Simulation summary

Within LDA, URu2Si2 (I4/mmm, #139) (remark: in its own antiferromagnetic order) is found to have a magnetization M of 0.0 Bohr magnetons per atom.
Within BEEF-vdW, Rh2FeSn (I4/mmm, #139) is found to have a magnetization M of 1.0 Bohr magnetons per atom. In the lab, Rh2FeSn (I4/mmm) shows a saturation moment per atom of 0.925 μB.
AlB2-type uranium diboride was studied in r2SCAN+D4, where its magnetization M equals 0.4 Bohr magnetons per atom.
Within rev-vdW-DF2, perovskite potassium trifluorocuprate(II) (I4/mcm, #140) (remark: in its own antiferromagnetic order) is found to have a magnetization M of 0.0 Bohr magnetons per atom.
Within HSE06+D3, spinel mercury thiochromite (remark: D3 may have made this false) is found to have a magnetization M of 0.9 Bohr magnetons per atom. When it is measured, the saturation moment per atom is 0.78 μB (spinel, in a saturating field, metamagnetic, spiral order in zero field).
Within vdW-DF2, L21 Ru2MnGe (remark: in its own antiferromagnetic order) is found to have a magnetization M of 0.0 Bohr magnetons per atom.
rocksalt nickelous oxide was studied in r2SCAN+D4 (remark: in its own antiferromagnetic order), where its magnetization M equals 0.0 Bohr magnetons per atom.
CeB6 (Pm-3m) was studied in rev-vdW-DF2, where its magnetization M equals 0.1 Bohr magnetons per atom.
Fe3Al (triiron aluminide) (Fm-3m, #225) was studied in HSE06+D3, where its magnetization M equals 2.1 Bohr magnetons per atom. Measurements on Fe3Al (Fm-3m) find a saturation moment per atom of 1.3 μB.
RbFeMo2O8 (P-3m1) was studied in vdW-DF3-opt2 (remark: in its own antiferromagnetic order), where its magnetization M equals 0.0 Bohr magnetons per atom.
Within RPBE, Ni2NbAl (Fm-3m) is found to have a magnetization M of 0.0 Bohr magnetons per atom.
fluorite-type lanthanum dihydride (Fm-3m, #225) was studied in r2SCAN0, where its magnetization M equals 0.0 Bohr magnetons per atom.
monoclinic CuMnO2 was studied in PBE0 (remark: in its own antiferromagnetic order), where its magnetization M equals 0.0 Bohr magnetons per atom.
Within PBE, cubic Laves phase CePt2 (remark: in its own antiferromagnetic order) is found to have a magnetization M of 0.0 Bohr magnetons per atom.
Within revTPSS, A15 Cr3Ga (Pm-3n) is found to have a magnetization M of 0.0 Bohr magnetons per atom.
Ti2AlC MAX phase (P63/mmc) was studied in rev-vdW-DF2, where its magnetization M equals 0.0 Bohr magnetons per atom.
alpha-VIr (Cmmm) was studied in BEEF-vdW, where its magnetization M equals 0.0 Bohr magnetons per atom.
Within optB86b-vdW, R-phase bismuth iron oxide (remark: in its own antiferromagnetic order) is found to have a magnetization M of 0.0 Bohr magnetons per atom. In the lab, BiFeO3 (perovskite) shows a saturation moment per atom of 0.01 μB (in a saturating field, 5 K, weak ferromagnetism of canted antiferromagnet, epitaxial film, SQUID magnetometry).
fcc palladium was studied in r2SCAN0, where its magnetization M equals 0.5 Bohr magnetons per atom.
Sc5Pb3 (P63/mcm, #193) was studied in optB88-vdW, where its magnetization M equals 0.0 Bohr magnetons per atom.
Within RPBE, CoP (Pnma) is found to have a magnetization M of 0.0 Bohr magnetons per atom.
CrAs (chromium monoarsenide) (Pnma, #62) was studied in HSEsol (remark: in its own antiferromagnetic order), where its magnetization M equals 0.0 Bohr magnetons per atom. When CrAs (zincblende, F-43m) is measured, the saturation moment per atom is 1.5 μB (film, 300 K, epitaxial on GaAs(001), field in plane, SQUID magnetometry).
1T-titanium(IV) telluride (P-3m1, #164) was studied in revPBE (remark: it relaxed far from the starting structure), where its magnetization M equals 0.0 Bohr magnetons per atom.
Within LAK, GdMnO3 (gadolinium manganite) (Pnma, #62) is found to have a magnetization M of 0.6 Bohr magnetons per atom.